Compound & Space group & System & Theory & Volume per atom [Å³/atom] & experimental value \\
\hline
CaCu4In & F-43m, No. 216 & at 6 GPa & PET-OMAD-S (machine-learned potential) & 14.3 & - \\
Ni2GeS4 & Fd-3m, No. 227 & - & WC & 16.4 & - \\
NbSe2 (niobium diselenide) & P63mc, No. 186 & - & r²SCAN+D3(BJ) & 21.8 & NbSe2 (P-6m2): volume 21.56 Å³/atom (diffraction) \\
C7H3ClN2O2 & P-1, No. 2 & at 1.5 GPa & r²SCAN+D3(BJ)-ATM & 11.1 & C7H3ClN2O2 (P-1) at ambient pressure: volume 12.91 Å³/atom (294 K, diffraction) \\
Sb2SO6 & Ccce, No. 68 & - & r²SCAN & 12.5 & - \\
UPt2 & Cmcm, No. 63 & - & SevenNet-0 (machine-learned potential) & 19.4 & volume 18.61 Å³/atom (diffraction) \\
CBr3F (tribromofluoromethane) & Pnma, No. 62 & at 6 GPa & rVV10 & 20.1 & - \\
In4GaN5 & I-4 & - & PET-OMat-S+D3(BJ) (machine-learned potential) & 14.8 & - \\